Task: estimate the SCAN result for Hf2PtTe6 (P-3m1, trigonal).
Answer: electronic DOS in a window of about ±0.2 eV centered on the Fermi energy 0.213 states/eV per atom

Task: estimate the r2SCAN+SOC result for V2Pt3Zn (P4/mmm, tetragonal) (+0.75% uniaxial strain along [001]).
Answer: electronic DOS in a window of about ±0.2 eV centered on the Fermi energy 0.567 states/eV per atom, E_strained − E_unstrained 0.640 meV per atom and uniaxial stress (tension positive) 1.901 GPa

Task: estimate the r2SCAN-L result for RhCu2Al (P4/mmm, tetragonal).
Answer: electronic DOS in a window of about ±0.2 eV centered on the Fermi energy 0.242 states/eV per atom and mean magnitude of the group velocity on the Fermi surface 6.440 10⁵ m/s

Task: estimate the HSE06 result for Ta6AgPd3 (Amm2, orthorhombic) (remark: doubtful).
Answer: electronic DOS in a window of about ±0.2 eV centered on the Fermi energy 0.446 states/eV per atom

Task: estimate the HSE06 result for niobium disilicide (Cmcm, orthorhombic) (+1.2% biaxial strain in the (001) plane).
Answer: electronic DOS in a window of about ±0.2 eV centered on the Fermi energy 0.311 states/eV per atom, E_strained − E_unstrained 4.172 meV per atom and mean in-plane stress (negative in compression) 3.435 GPa

Q: What does r2SCAN give for NbZrAg (I4mm, tetragonal) (on the lattice of HfZrAg)?
A: The electronic DOS in a window of about ±0.2 eV centered on the Fermi energy is 1.445 states/eV per atom, the mean magnitude of the group velocity on the Fermi surface is 2.459 10⁵ m/s, the direction-averaged Drude plasma frequency is 4.019 eV, the basal-plane Drude plasma energy ħω_p is 4.140 eV, the unscreened plasma frequency along c is 3.765 eV and the ρ_0λ averaged over transport directions is 9.318 10⁻¹⁶ Ω m².

Q: What does r2SCAN-L give for HfTa2VC2 (Pm) (on the lattice of TiTa2VC2)?
A: The electronic DOS in a window of about ±0.2 eV centered on the Fermi energy is 0.346 states/eV per atom.

Q: What does r2SCAN give for ScGa2Al3 (P-4m2, tetragonal)?
A: The electronic DOS in a window of about ±0.2 eV centered on the Fermi energy is 0.437 states/eV per atom.

Task: estimate the optB86b-vdW result for Nb2WAl3 (R-3m, rhombohedral).
Answer: electronic DOS in a window of about ±0.2 eV centered on the Fermi energy 0.641 states/eV per atom

Q: What does HSE06 give for HfZrS3Te (P3m1, trigonal)?
A: The electronic DOS in a window of about ±0.2 eV centered on the Fermi energy is 0.167 states/eV per atom.

Task: estimate the LDA result for Mg2ScSn (P4/mmm) (at 2 GPa).
Answer: electronic DOS in a window of about ±0.2 eV centered on the Fermi energy 0.361 states/eV per atom and mean magnitude of the group velocity on the Fermi surface 6.492 10⁵ m/s

Task: estimate the PBEsol result for BaMg (P4/mmm).
Answer: electronic DOS in a window of about ±0.2 eV centered on the Fermi energy 0.859 states/eV per atom, mean magnitude of the group velocity on the Fermi surface 4.981 10⁵ m/s, direction-averaged Drude plasma frequency 3.900 eV, basal-plane Drude plasma energy ħω_p 3.904 eV, unscreened plasma frequency along c 3.893 eV and ρ_0λ averaged over transport directions 17.75 10⁻¹⁶ Ω m²

Task: estimate the PBEsol result for ordered Sn0.25Si0.75 (Cmcm, orthorhombic) (-3% biaxial strain in the (001) plane).
Answer: electronic DOS in a window of about ±0.2 eV centered on the Fermi energy 0.134 states/eV per atom, E_strained − E_unstrained 18.77 meV per atom and mean in-plane stress (negative in compression) -4.092 GPa

Q: What does LAK give for YVB4 (P6/mmm, hexagonal)?
A: The electronic DOS in a window of about ±0.2 eV centered on the Fermi energy is 0.211 states/eV per atom.

Q: What does HSE06 give for VWCN (R-3m)?
A: The electronic DOS in a window of about ±0.2 eV centered on the Fermi energy is 0.376 states/eV per atom.

Q: What does PBEsol give for Nb2MoZn (P4/mmm, tetragonal)?
A: The electronic DOS in a window of about ±0.2 eV centered on the Fermi energy is 0.510 states/eV per atom.

Task: estimate the r2SCAN result for ZrAgGa5 (P4/mmm, tetragonal).
Answer: electronic DOS in a window of about ±0.2 eV centered on the Fermi energy 0.354 states/eV per atom

Q: What does mBEEF give for HfTi2NbN4 (P3m1)?
A: The electronic DOS in a window of about ±0.2 eV centered on the Fermi energy is 0.431 states/eV per atom.

Q: What does PBEsol give for NbRuSi (P-6m2, hexagonal)?
A: The electronic DOS in a window of about ±0.2 eV centered on the Fermi energy is 0.519 states/eV per atom and the mean magnitude of the group velocity on the Fermi surface is 5.425 10⁵ m/s.

Q: What does r2SCAN give for Cu2In (R3m, rhombohedral) (on the lattice of Ag2In)?
A: The electronic DOS in a window of about ±0.2 eV centered on the Fermi energy is 0.363 states/eV per atom, the direction-averaged Drude plasma frequency is 7.801 eV, the basal-plane Drude plasma energy ħω_p is 7.941 eV, the unscreened plasma frequency along c is 7.512 eV, the ρ_0λ averaged over transport directions is 9.467 10⁻¹⁶ Ω m² and the ρλ figure of merit for basal-plane transport is 9.095 10⁻¹⁶ Ω m².

Q: What does r2SCAN+SOC give for tetragonal iron hemiboride?
A: The electronic DOS in a window of about ±0.2 eV centered on the Fermi energy is 0.469 states/eV per atom, the maximum spin magnetic moment on a single atom is 2.441 Bohr magnetons and the maximum on-site orbital magnetic moment (absolute value) is 0.057 Bohr magnetons.
In the lab, it shows an ordered moment of 1.9 μB (tetragonal CuAl2-type, for Fe).

Q: What does BLYP give for Ga4AlN4P (R3m)?
A: The electronic DOS in a window of about ±0.2 eV centered on the Fermi energy is 0.063 states/eV per atom.

Task: estimate the HSE06 result for BaPtZnGa2 (I-4m2).
Answer: electronic DOS in a window of about ±0.2 eV centered on the Fermi energy 0.357 states/eV per atom

Q: What does r2SCAN give for CaMgAl4 (F-43m, cubic)?
A: The electronic DOS in a window of about ±0.2 eV centered on the Fermi energy is 0.392 states/eV per atom, the direction-averaged Drude plasma frequency is 6.837 eV and the ρ_0λ averaged over transport directions is 10.11 10⁻¹⁶ Ω m².